Task: estimate the r2SCAN meta-GGA result for lanthanum ferrite (space group R3m) (remark: doubtful).
Answer: conduction-band effective mass 4.81 m0

Q: What does GFN1-xTB (tight binding) give for platinum disulfide (space group P$\bar{3}$m1)?
A: The average volume per atom is 16.2 Å³ per atom.
In experiments on it, the volume is 18.26 Å³/atom (diffraction).

Q: What does DFT (PBE) give for a 2D sheet of SnZrF$_{6}$ (biaxial in-plane strain ε = -0.5%)?
A: The mean nearest-neighbour (NN) spacing is 2.083 Å, the vertical distance between the top and bottom atoms is 4.463 Å, the min. Zr–1NN distance is 2.053 Å and the maximum first-shell bond length around zirconium is 2.229 Å.

Q: What does WC give for a 2D sheet of AlGaCdS$_{4}$ (remark: doubtful: it includes the strain energy of another functional's geometry)?
A: The formation energy from the elements is -0.65 eV/atom.

Task: estimate the r2SCAN meta-GGA result for In2S3 (space group Cc).
Answer: average volume per atom 26.9 Å³ per atom
Experiment gives In2S3 (R-3c) a volume of 21.83 Å³/atom (diffraction).

Q: What does DFT (PBEsol) give for La$_{2}$ScInO$_{6}$ (space group P2$_{1}$/c) (+1.2% isotropic strain within the (001) plane)?
A: The conduction-band effective mass is 0.61 m0.

Task: estimate the MACE-MPA-0+D3(BJ) (machine-learned potential) result for BN (space group F-43m) (-2.4% uniaxial strain along [110]).
Answer: average volume per atom 5.8 Å³ per atom
As measured, unstrained BN (F-43m) has a volume of 5.91 Å³/atom (diffraction).

Q: What does GFN1-xTB (tight binding) give for silicon carbide (space group Imm2)?
A: The B$_{0}$ is 183 GPa.
Experimentally, SiC (cubic, F-43m) has a bulk modulus of 225 GPa.